According to DFT-r2SCAN, Ba3Li2Zn (P4/mmm) has a formation energy per atom of -0.05 eV per atom.
At the DFT-r2SCAN level, Ga2AlP2Sb (Cm) shows an electron band mass of 0.26 m_0.
At the DFT-r2SCAN level, InGa3P3Sb (P3m1) (+0.8% biaxial strain in the (11-20) plane) shows a lattice constant a of 4.064 Å, a lattice constant c of 13.48 Å, a mass per unit volume of 4.672 g/cm^3, a mean nearest-neighbor separation of 2.436 Å, a shortest center-to-vertex distance in the Ga coordination polyhedron of 2.358 Å and a longest Ga bond length in the first coordination shell of 2.673 Å.
According to r2SCAN+D3(BJ), TlSiP (R3m) (on the lattice of AlSiP) (remark: doubtful: a control may not isolate what it is meant to, or may not be quite as described) has a theoretical energy gap of 0.26 eV.
According to DFT-r2SCAN, Sn3Te2Se (P-3m1) has a mean atomic volume of 30.5 Å³ per atom.
According to DFT (LDA), awaruite (Ni3Fe) has a mean atomic volume of 10.3 Å³ per atom. Measurements on it find a volume of 11.14 Å³/atom (diffraction).
At the SevenNet-0 (machine-learned potential) level, Ga3AlAs2Sb2 (R3m) (remark: without LO-TO splitting) shows an ω_max(Γ) of 323 cm⁻¹.
At the DFT-PBEsol level, CoIn2 (P4/mmm) (remark: without LO-TO splitting) shows an ω_max(Γ) of 235 cm⁻¹.
At the DFT-PBEsol level, Hf2CuPdAl2 (C2/m) shows a formation energy per atom of -0.53 eV per atom.
At the DFT-PBEsol level, PtPN (P2_13) shows an electron band mass of 0.50 m_0.
At the DFT-PBEsol level, Ta2Ti2GeSi (P4mm) shows a (ρλ)_c of 27.73 10⁻¹⁶ Ω m² and a Poisson's ratio νH in the Hill approximation of 0.308.
According to DFT-PBEsol, GeTe2 (I-42d) has a mean atomic volume of 31.8 Å³ per atom.
According to MACE-MPA-0 (machine-learned potential), VSi3C4 (Cm) has a formation energy per atom of -0.08 eV per atom.
At the DFT-PBEsol level, InZr6Al (P4/mmm) shows a mean density of states in a window of roughly ±0.2 eV centred on EF of 0.773 states/eV per atom, a polycrystalline shear modulus in the Voigt-Reuss-Hill approximation of 55.94 GPa, a VRH Young's modulus of 142.7 GPa, a c11 of 151.6 GPa, a c12 of 83.08 GPa and a c13 of 82.68 GPa.
At the DFT-PBEsol level, Y3RhAl3Ge2 (P-62m) shows a lowest q = 0 optical phonon frequency ν_opt (minus sign if imaginary) of 133.4 cm⁻¹, a phonon resistivity ρph perpendicular to c at T = 300 K of 40.25 micro-ohm cm, a phonon contribution to the c-axis resistivity at 300 K of 34.17 micro-ohm cm, a λ of 0.245 and an electronic MFP λe (T = 300 K) of 9.299 nm.
According to optB88-vdW, Ru4Al3In9 (P1) (remark: doubtful: it includes the strain energy of another functional's geometry) has a mixing energy relative to RuIn3 and RuAl3 in the P42/mnm structure of 35.20 meV per atom.